First-principles data

| crystal | space group | theory | remark | result | measured |
|---|---|---|---|---|---|
| Y6C3Se2 | #12 | r²SCAN | - | resistivity times mean free path along worst axis 47.6 ×10⁻¹⁶ Ω m²; spin polarisation of current 9 % | - |
| La2CF | #166 | r²SCAN | - | mean Bader charge (La) 1.49 e; mean Bader charge (C) -2.07 e; mean Bader charge (F) -0.91 e | - |
| Sr2RhIrSn4 | Amm2 | r²SCAN | - | plasma frequency 4.09 eV; rms Fermi velocity 6.04 ×10⁵ m/s; resistivity times mean free path 18.8 ×10⁻¹⁶ Ω m²; lowest plasma frequency 3.40 eV; highest plasma frequency 4.70 eV; resistivity times mean free path along best axis 15.1 ×10⁻¹⁶ Ω m² | - |
| KB5O7(OH)2·H2O | #14 | r²SCAN+rVV10 shifted to the HSE06 gap | - | refractive index at long wavelengths 1.53; electronic permittivity 2.34; refractive index at 589 nm 1.54; birefringence at long wavelengths 0.061; birefringence at 589 nm 0.062; Abbe number 88 | - |
| RbCu2AuS2 | #12 | r²SCAN+rVV10 | - | energy above hull 39 meV/atom; cohesive energy 3.73 eV/atom; density 5.36 g/cm³; formation energy with spin-orbit coupling -0.549 eV/atom | - |
| Ti3N2 | #164 | r²SCAN | - | density 5.06 g/cm³ | - |
| NbOF3 | Immm | r²SCAN+rVV10 | - | electron mass within layers 0.37 m_e; electron density of states mass 1.9 m_e; effective density of conduction states at 300 K 6.6e+19 per cm³; distance to the next conduction band 1.17 eV; hole mass 10 m_e; hole mass within layers 10 m_e | - |
| Nb2V4W5 | P-1 | r²SCAN | - | absorption of a small sphere in water (400 to 700 nm) 12 μm²/μm³; absorption of a small sphere in water (700 to 1350 nm) 4.2 μm²/μm³ | - |
| LaMg2MnH8 | #164 | r²SCAN | - | electron mass (in the ab plane) 0.56 m_e; electron mass (along c) 1.4 m_e | - |
| Cs2PtHgH6 | #164 | r²SCAN | - | distance to the next valence band 0.39 eV | - |
| SrP8N14 | #63 | r²SCAN | - | mean Bader charge (Sr) 1.67 e; mean Bader charge (P) 3.66 e; mean Bader charge (N) -2.21 e | - |
| Ca3La5Se8 | #166 | r²SCAN+rVV10 | - | volume 27.2 Å³ per atom | - |
| antimony dioxide | #52 | HSE06 | - | calculated band gap 3.30 eV | SbO2 (Pna21): band gap = 3.26 eV (powder, UV-vis absorption at room temperature) |
| Co6Zn5Ge | P2/m | r²SCAN | - | electrons per atom (filled shells, Ge 4p) 3.6; band centre from the Fermi level (filled shells, Ge 4p) -4.77 eV | - |
| CdSnO3 | Pnma | r²SCAN shifted to the HSE06 gap | - | refractive index at long wavelengths 2.04; electronic permittivity 4.17; refractive index at 589 nm 2.10; birefringence at long wavelengths 0.009; birefringence at 589 nm 0.005; onset of direct absorption at 1 per μm 3.28 eV | - |
| Ca3PbTi4O12 | #6 | r²SCAN shifted to the HSE06 gap | - | onset of direct absorption at 1 per μm 3.43 eV; calculated onset above band gap 0.41 eV; onset of direct absorption at 10 per μm 4.19 eV; direct absorption at 589 nm 0.00 per μm; efficiency of an ideal solar cell 0.5 μm thick by direct absorption 1.5 % | - |
| Sc2Ir2Zn | #15 | r²SCAN | - | electrons per atom (filled shells, Sc 3d) 1.8; band centre from the Fermi level (filled shells, Sc 3d) -2.59 eV; electrons per atom (filled shells, Ir 5d) 8.2; band centre from the Fermi level (filled shells, Ir 5d) -2.94 eV; electrons per atom (filled shells, Zn 3d) 9.9; band centre from the Fermi level (filled shells, Zn 3d) -7.29 eV | - |
| Ca2Ni2Sn | #71 | r²SCAN | - | mean Bader basin volume (Ca) 14.4 Å³; mean Bader basin volume (Ni) 21.6 Å³; mean Bader basin volume (Sn) 31.2 Å³ | - |
| CsRb2K3Cl6 | #12 | r²SCAN with spin–orbit coupling | - | valence spin splitting 0.00 meV; valence spin splitting coefficient α 0.00 eV Å; conduction spin splitting 0.00 meV; conduction spin splitting coefficient α 0.00 eV Å | - |
| Sc3Ru2Rh | P4/mmm | r²SCAN | metallic, and in good metals electrons carry most of the heat | bulk over shear modulus 2.45; longitudinal sound speed 5.59 km/s; transverse sound speed 2.88 km/s; mean sound speed 3.22 km/s; Debye temperature 378 K; minimum lattice thermal conductivity 0.98 W/(m K) | - |
| LaCuAs2 | #42 | r²SCAN | - | states at the Fermi level 0.17 per eV per atom | - |
| tvalchrelidzeite (Hg3SbAsS3) | - | r²SCAN+rVV10 | - | energy of formation -0.21 eV per atom | - |
| CsRb2OsO4 | #119 | HSE06 | - | sizes of the largest moments within atomic spheres (Os) 0.34 μB; sizes of the largest moments within atomic spheres (O) 0.22 μB | - |
| PdAu3Bi4 | #25 | r²SCAN | - | resistivity times mean free path along worst axis 16.8 ×10⁻¹⁶ Ω m² | - |